PET-OMat-S (machine-learned potential) run on Rb3RhH6 [Fm-3m, no. 225] finished: longitudinal sound speed in the polycrystalline material = 3.291 km s⁻¹, transverse elastic wave velocity in the polycrystal = 1.916 km s⁻¹, θD from the mean sound velocity = 246.3 K
DFT (r2SCAN) run on Zr6NO [R-3, no. 148] finished: ΔHf = -1.29 eV atom⁻¹
MS-PBEl run on KNdO2 [R-3m, no. 166], (10-10) plane strained biaxially by +1.5%, remaining dimensions unchanged finished: magnetic moment per atom = 0.75 μ_B/atom
DFT (r2SCAN) run on NbAu6Ag [C2/m, no. 12] finished: minimum distance from Ag to its nearest neighbors = 2.897 angstrom, longest Ag–X distance (X = first-shell neighbor) = 2.989 angstrom
DFT (r2SCAN) run on Ba2Ag2S2Se [C2/m] finished: hole effective mass (harmonic mean over directions) = 0.857 mₑ
DFT (PBEsol) run on Ba4SnBr10 [I4/m, no. 87] finished: atomic volume = 35.6 A^3/atom
PET-OMat-S (machine-learned potential) run on KPtH3 [P6_3/mmc, no. 194], at the lattice parameters of KPdH3 finished: bulk modulus = 31 GPa
PET-MAD-S 1.6+D3(BJ) (machine-learned potential) run on C7H3IN4 [P21], at 1.5 GPa finished: atomic volume = 12.0 A^3/atom [lab value: C7H3IN4 (P21) at ambient pressure: volume = 13.22 Å³/atom (100 K, diffraction)]
DFT (PBEsol) run on Cs2NaVClF5 [I4mm, no. 107], ferromagnetic configuration finished: unit cell dimension a = 6.367 angstrom, c = 9.256 angstrom, volumetric mass density = 4.162 g cm⁻³, mean NN distance = 2.264 angstrom
DFT (r2SCAN) run on Fe2Si8As3P5 [P1], P1 order with 47% unlike pairs finished: ΔHf = -0.19 eV atom⁻¹
DFT (PBEsol) run on Sr2IrO4 [P4/mmm, no. 123] finished: largest local magnetic moment (spin contribution) = 1.504 μB [lab value: Sr2IrO4 (single-layer Ruddlesden-Popper, tetragonal, I41/acd): ordered moment = 0.29 μB (for Ir, neutron powder diffraction)]
r2SCAN+rVV10 run on NiTa2F12 [P-1, no. 2] finished: largest local magnetic moment (spin contribution) = 1.775 μB